TiCrSb2 (titanium chromium antimonide) (P-3m1) was studied in PW91 (remark: doubtful), where its net magnetic moment μ equals 0.53 μB per atom.
Within MS2, Be2LuN2Cl (P-6m2) (remark: doubtful) is found to have a hole conductivity effective mass (directional harmonic mean) of 1.070 m_0.
SrGa2TiO6 (R32) was studied in SevenNet-l3i5 (machine-learned potential), where its lowest optical-branch frequency at the BZ center (negative for an imaginary mode) equals -326.5 1/cm.
ordered MoS0.25Se1.75 (P3m1) (ε_biax = +2% in the (0001) plane, all other strains zero) was studied in HSE06@PBE, where its calculated direct gap Eg,dir equals 1.123 eV.
IrCo4Al7 (Pmmm) (-0.5% biaxial strain in the (001) plane) was studied in PBE, where its cell length a equals 4.148 Å, its lattice parameter b equals 5.262 Å, its cell parameter along the c axis equals 8.146 Å, its density equals 5.761 g/cc, its average nearest-neighbor distance ⟨dNN⟩ equals 2.422 Å and its shortest Co–X distance (X in the first shell) equals 2.401 Å.
Within HSE06@PBE, HfZrO4 (Pmmn) is found to have a calculated energy gap of 6.24 eV.
Si2GeN4 (P2_1/m) was studied in PBEsol, where its hole conductivity effective mass (directional harmonic mean) equals 1.127 m_0.
Within r²SCAN, HfTaB2 (hafnium tantalum boride) (P4/mmm) is found to have a density of states within about 0.2 eV of the Fermi energy of 0.298 states/eV per atom, an average Fermi velocity of 8.280 10⁵ m/s, a Voigt–Reuss–Hill shear modulus of 136.6 GPa, a Hill-averaged Young's modulus of 339.4 GPa, a second-order elastic constant C11 of 386.7 GPa and a second-order elastic constant C12 of 185.5 GPa.
Within PBE, GeBiInSe4 (I-4m2) (remark: doubtful) is found to have a density of states within about 0.2 eV of the Fermi energy of 0.126 states/eV per atom.
Within PBEsol, beta-LiGaO2 is found to have a cell length a of 5.398 Å, a lattice parameter b of 6.365 Å, a cell parameter along the c axis of 5.014 Å, a density of 4.189 g/cc and an average nearest-neighbor distance ⟨dNN⟩ of 1.879 Å. In the lab, it shows a = 5.406, b = 6.38, c = 5.013 Å (beta, orthorhombic, Pna2_1 setting, X-ray powder diffraction, on the paper's own axes) and a density of 4.19 g/cm³ (orthorhombic, class 2mm).
ordered Mg0.2Zn0.8O (I-4m2) was studied in rigid-ion Morse (force field) (remark: without LO-TO splitting), where its maximum zone-center phonon frequency (no LO-TO splitting) equals 683 1/cm.
Within PET-MAD-S 1.6 (machine-learned potential), greenockite (CdS) is found to have a formation energy per atom of -0.83 eV/atom. In the lab, it shows a formation enthalpy of -161.9 kJ/mol, or -0.839 eV/atom (single crystal, 298 K).
ScGaP2 (scandium gallium phosphide) (P3m1) (under an applied pressure of 6 GPa) was studied in r²SCAN, where its calculated energy gap equals 1.52 eV.
Within PBE+D3(BJ), YLuCl6 (C2) (-0.5% uniaxial strain along [100]) (remark: without LO-TO splitting) is found to have a maximum zone-center phonon frequency (no LO-TO splitting) of 262 1/cm.
Within PBE, Si2CGe (R3m) (-0.5% biaxial strain in the (0001) plane) is found to have a V/N of 15.3 A^3/atom.
Mo4AlSe8 (molybdenum aluminum selenide) (F-43m) was studied in MACE-MPA-0 (machine-learned potential) (remark: without LO-TO splitting), where its maximum zone-center phonon frequency (no LO-TO splitting) equals 316 1/cm.